Simulation summary

## Au4I8InK2Tl (P222, no. 16)
PET-MAD-S 1.6 (machine-learned potential) results
Debye temperature Θ$_{D}$ from the average sound velocity: 73.67 K

## PdNiAuIn2 (P3m1), neutral Pd-on-In antisite (next to 3 Au and 6 Pd), 30-atom cell
r²SCAN+rVV10 results
electronic DOS in a window of about ±0.4 eV centered on the Fermi energy: 0.466 states/eV per atom

## orthorhombic Hf$_{2}$Zr$_{4}$Sn$_{2}$Ge (Amm2)
WC results
calculated bandgap: 0.0 eV

## tetragonal CoCuSn$_{4}$ (101) surface (P4/mmm), film thickness 3.6 Å
HSE12s results
electronic DOS in a window of about ±0.2 eV centered on the Fermi energy: 0.521 states/eV per atom
spin polarisation of the electronic states near the Fermi level: 9.91 %
max. atomic spin moment m$_{s}$: 2.082 Bohr magnetons

## orthorhombic Zr$_{2}$Pt$_{2}$SiGe (Pmn2$_{1}$)
LDA results
calculated bandgap: 0.0 eV

## β-Co$_{2}$As$_{2}$O$_{7}$ (110) surface (C2/m), film thickness 14.9 Å
r²SCAN results
surface energy γ: 0.5 J/m²

## orthorhombic Mo$_{2}$S$_{3}$Se (Pmc2$_{1}$)
HSE06+D3 results
calculated bandgap: 1.5 eV
expt.: Mo2S3Se (alloy, P63/mmc): optical gap = 1.79 eV (1 layer, photoluminescence)

## Ga$_{2}$TeS, neutral sulfur on the tellurium site in a sheet, 32-atom supercell, referenced to the pure elements
N12 results
remark: doubtful: it includes the strain energy of another functional's geometry
formation enthalpy: -0.5 eV

## Cs2NaInH6 (Fm-3m)
PBE0 results
calculated width of the largest electronic gap close to E$_{F}$: 2.894 eV
calculated energy gap between occupied and unoccupied states: 2.894 eV

## wurtz-stannite Cu$_{2}$HgSiS$_{4}$, tin on the silicon site, substituted fraction x = 1/4
GW (G0W0@r²SCAN) results
calculated width of the largest electronic gap close to E$_{F}$: 0.784 eV
calculated energy gap between occupied and unoccupied states: 0.784 eV

## SrRh2SiAs (I4mm), neutral Si-on-Rh antisite, 25-atom cell
r²SCAN+SOC results
electronic DOS in a window of about ±0.4 eV centered on the Fermi energy: 0.433 states/eV per atom

## RhCo4 (I4/mmm), (101) surface, 10.1 Å film
LDA results
remark: doubtful: it includes the strain energy of another functional's geometry
surface energy γ: 3.3 J/m²

## monoclinic Li$_{2}$TaO$_{3}$ (010) surface (C2/m), film thickness 13.2 Å
WC results
remark: doubtful: it includes the strain energy of another functional's geometry
surface energy γ: 1.9 J/m²

## rhombohedral BaCaBiBr (10$\bar{1}$1) surface (R$\bar{3}$m), film thickness 13.5 Å
HSE06 results
average nearest-neighbor distance ⟨d$_{NN}$⟩: 3.170 Å
slab thickness d between the centres of the outermost atoms: 12.31 Å
shortest nearest-neighbor distance: 3.088 Å

## orthorhombic YTiVIr$_{2}$ (F222)
MACE-MPA-0 (machine-learned potential) results
remark: doubtful: it relaxed to a cell whose proportions differ from the given one's by over 8%
volume: 19 Å^3/atom

## tetragonal Sr$_{2}$MnTeO$_{6}$ (100) surface (I4/m), film thickness 11.2 Å
r²SCAN results
remark: not the ground state
average nearest-neighbor distance ⟨d$_{NN}$⟩: 2.014 Å
slab thickness d between the centres of the outermost atoms: 10.35 Å
shortest nearest-neighbor distance: 1.758 Å